According to r2SCAN, YVO4 (I41/amd) (remark: without LO-TO splitting) has a highest-frequency Γ mode without LO–TO splitting of 914 1/cm. As measured, it has a highest zone-centre phonon of 891 cm⁻¹ (powder, FT-Raman).